DFT (PBEsol) predicts that Nb3VO8 [#21] has a V/N of 11 Å3/atom.

Stillinger-Weber (force field) predicts that CdZn4SSe4 [#44] has a V/N of 23 Å3/atom.

rev-vdW-DF2 predicts that CdCl2 [#166] has a V/N of 25 Å3/atom. Experimentally, CdCl2 (R-3m) has a volume of 24.94 Å³/atom (diffraction).

DFT (PBE) gives K2AgAs [#63] a V/N of 31 Å3/atom. As measured, K2AgAs (C2221) has a volume of 29.86 Å³/atom (diffraction).

MACE-MPA-0 (machine-learned potential) gives HfZr2CN2 [#71] a V/N of 12 Å3/atom.

DFT (PBEsol) gives cubic perovskite SrTiO3 a V/N of 12 Å3/atom. Experiment gives it a volume of 11.85 Å³/atom (diffraction).

DFT (PBE) predicts that w-InN has a V/N of 16 Å3/atom. In experiments on it, the volume is 15.39 Å³/atom (diffraction).

PET-OMat-S (machine-learned potential) gives Ge3Si5 [#38] a V/N of 22 Å3/atom.

DFT (r2SCAN) gives YInSc8Ga2N12 [C2/m] a V/N of 12 Å3/atom.

DFT (PBE) gives Mg4PBr5 [#189] a V/N of 29 Å3/atom.

DFT (PBEsol) predicts that RuPt3Ni2 [#12] has a V/N of 13 Å3/atom.

PET-OMAD-S (machine-learned potential) gives Au2PbPSb [#38] a V/N of 25 Å3/atom.

Stillinger-Weber (force field) gives Cd8S4Se3Te [#6] a V/N of 27 Å3/atom.

GFN1-xTB (tight binding) predicts that Al3GaP4 [#215] has a V/N of 22 Å3/atom.

PET-OMat-S (machine-learned potential) gives TiGe2 [Immm] a V/N of 16 Å3/atom. Measurements on TiGe2 (Fddd) find a volume of 15.97 Å³/atom (diffraction).

DFT (PBEsol) predicts that face-centered cubic Pb has a V/N of 30 Å3/atom. When it is measured, the volume is 30.33 Å³/atom (diffraction).

GFN1-xTB (tight binding) predicts that In5GaN6 [P-4m2] has a V/N of 16 Å3/atom.

PET-MAD-S 1.6 (machine-learned potential) predicts that Al4As3P [#6] has a V/N of 22 Å3/atom.

DFT (PBE) gives trigonal Te [P3121] a V/N of 35 Å3/atom. In experiments on Te (P3121), the volume is 33.99 Å³/atom (diffraction).

DFT (PBEsol) gives RuFe2Ni3 [P4/mmm] a V/N of 11 Å3/atom.

DFT (PBE) gives fcc Ca a V/N of 42 Å3/atom. When it is measured, the volume is 43.93 Å³/atom (298 K, diffraction).

SevenNet-l3i5 (machine-learned potential) predicts that AlGa2N3 [#44] has a V/N of 11 Å3/atom.

DFT (PBEsol) predicts that PtNiAl2 [P4/mmm] has a V/N of 13 Å3/atom.

MACE-MPA-0 (machine-learned potential) predicts that Ga5P4As [Imm2] has a V/N of 21 Å3/atom.

PBE+D3(BJ) predicts that InTe [#194] has a V/N of 35 Å3/atom. Measurements on InTe (Fm-3m) find a volume of 29.22 Å³/atom (diffraction).

MACE-MPA-0 (machine-learned potential) gives HfSnGe2O8 [#21] a V/N of 13 Å3/atom.

MACE-MPA-0 (machine-learned potential) gives In2AlGaO6 [R3] a V/N of 11 Å3/atom.

DFT (r2SCAN) gives HfZrSi2S2 [#74] a V/N of 17 Å3/atom.

DFT (PBEsol) gives LaCuOSe [P4/nmm] a V/N of 17 Å3/atom. Measurements on LaCuOSe (P4/nmm) find a volume of 18.19 Å³/atom (diffraction).

DFT (PBEsol) predicts that Al6SbP2As3 [P31m] has a V/N of 23 Å3/atom.

DFT (PBEsol) predicts that Hf3VO8 [C2/m] has a V/N of 12 Å3/atom.

CHGNet 0.3.0 (machine-learned potential) predicts that Mg2ZnO3 [#164] has a V/N of 10 Å3/atom.